Calculated properties

We ran DFT-PBEsol on YSc2Sb (space group #63) and found that its G is 41 GPa and its elastic modulus is 103 GPa.
When CsLaCdTe3 (space group #63) is calculated with DFT-HSE06, the calculated band gap Eg is 2.41 eV.
When the (0 0 1) Mg3Hg12FeS16 surface (space group #217) is calculated with r²SCAN+rVV10, the workfunction is 4.05 eV.
When the (3 3 1) IrCuB surface (space group #43) is calculated with DFT-r2SCAN, the specific surface energy is 2.00 J/m2.
When the (21-30) Zr5ZnSb3 surface (space group #193) is calculated with DFT-r2SCAN, the specific surface energy is 1.44 J/m2.
Experimentally, TeO2 (P41212) has a volume of 14.66 Å³/atom (diffraction). When paratellurite (TeO2) is calculated with r²SCAN+U+rVV10, the volume is 14.6 A^3/atom.
We ran r²SCANh on BiGa3Nb12O36 (space group #8) and found that its calculated band-gap energy (incl. SOC) is 3.56 eV, its ρ is 5.43 g/cm3 and its formation energy ΔEcp relative to the most competing phases is 88 meV per atom.
We ran DFT-r2SCAN on MgPt2Ga2 (space group Pmmn) and found that its G is 38 GPa and its elastic modulus is 104 GPa.